Computed values

PBEsol+D3 run on MgBa2F6 [I4/mmm], +1.5% biaxial strain in the (001) plane, other dimensions held finished: energy relative to the unstrained cell = 3.422 meV/atom, mean in-plane stress, positive in tension = 2.374 GPa
rMS-RPBEl run on BaSrAl2Ga2O8 [P-3] finished: mean electron effective mass = 0.39 m_e
r²SCAN run on strontium peroxide [Pa-3] (remark: without LO-TO splitting) finished: highest zone-center phonon frequency = 881 cm-1; vs experiment: SrO2 (I4/mmm): highest zone-centre phonon = 865 cm⁻¹ (powder, Raman)
r²SCAN run on body-centered tetragonal zinc oxide, +2.4% uniaxial strain along [001] finished: mean transverse strain = -1.173 %
SOGGA run on PbMn2O6 [P-31m] (remark: not the ground state) finished: calculated band gap = 0.00 eV
HSE06 run on Sn8PtHg3 [Pm-3m], on the lattice of Zn3PtSn8 finished: lowest optical phonon at the zone centre (negative if imaginary) = 39.54 cm⁻¹
LDA run on In3AlP4 [P3m1] finished: volume = 23.6 Å³/atom
LDA run on VNbCa3O8 [Cm] finished: formation energy = -3.20 eV/atom
r²SCAN run on AlNb2WC2 [P3m1] finished: density = 8.901 g/cm³, mean distance to the nearest neighbour = 2.281 Å, lattice constant a = 3.083 Å, lattice constant c = 19.07 Å, mean distance from the W site to its first shell of neighbours = 2.161 Å
HSE06 run on NbLuS4 [C2/c] finished: calculated band gap = 0.86 eV
PBEsol run on Al3Ga4PAs6 [R3m] (remark: without LO-TO splitting) finished: highest zone-center phonon frequency = 403 cm-1
PET-MAD-S 1.6 (machine-learned potential) run on ordered Ga0.2Al0.8Sb [Imm2] finished: formation energy = -0.26 eV/atom
PBEsol run on Zn3Mg3S2Te3Se [Cm] finished: shear modulus (Hill average) = 17.57 GPa, Young's modulus (Hill average) = 47.20 GPa, highest zone-centre vibration of the computed cell = 326.8 cm⁻¹, energy of mixing from Mg3Zn3S2Te4 and Mg3Zn3S2Se4 in the Cm structure = 15.54 meV/atom, Poisson's ratio (Hill average) = 0.343, longitudinal speed of sound in a polycrystal = 4.168 km/s
GW (G0W0@r²SCAN) run on ZnMg2O3 [Immm] finished: calculated smallest direct gap = 5.915 eV
PBEsol run on Nb8Ni3Ru [C2/m] (remark: without LO-TO splitting) finished: highest zone-center phonon frequency = 261 cm-1
HSE06 run on Mn5HgS2Te4 [P3m1] (remark: not the ground state) finished: net magnetic moment = 2.08 μB/atom
SG4 run on α-tantalum hemicarbide finished: resistivity times mean free path, ρλ (in the basal plane) = 24.66 10⁻¹⁶ Ω m², resistivity times mean free path, ρλ (along c) = 19.96 10⁻¹⁶ Ω m²
r²SCAN run on wurtzite magnesium telluride, at 1 GPa finished: lattice constant a = 4.535 Å, lattice constant c = 7.389 Å, density = 3.834 g/cm³, mean distance to the nearest neighbour = 2.774 Å, shortest distance from Te to its first shell of neighbours = 2.774 Å, longest distance from Te to its first shell of neighbours = 2.779 Å; vs experiment: MgTe (wurtzite, P63mc) at ambient pressure: a = 4.54, c = 7.39 Å (298 K), density = 3.85 g/cm³
LDA run on AgAuCl6 [P312], +3.38% shear strain between [0001] and [1-100] finished: energy relative to the unstrained cell = 1.121 meV/atom, shear stress = 0.487 GPa
MACE-MPA-0 (machine-learned potential) run on CrGe [P213] (remark: without LO-TO splitting) finished: highest zone-center phonon frequency = 254 cm-1
GFN1-xTB (tight binding) run on SnGe [Imm2], +1.12% shear strain between [010] and [100] finished: energy relative to the unstrained cell = 0.229 meV/atom, shear stress = 0.234 GPa
r²SCAN run on lead indium tantalate [P4/mmm] finished: formation energy = -2.03 eV/atom
PBEsol run on PdPtHf2 [Cmmm], on the lattice of Ti2PtPd finished: calculated band gap = 0.00 eV
GFN1-xTB (tight binding) run on ordered In0.25Al0.75P0.75As0.25 [Pmm2] finished: volume = 22.6 Å³/atom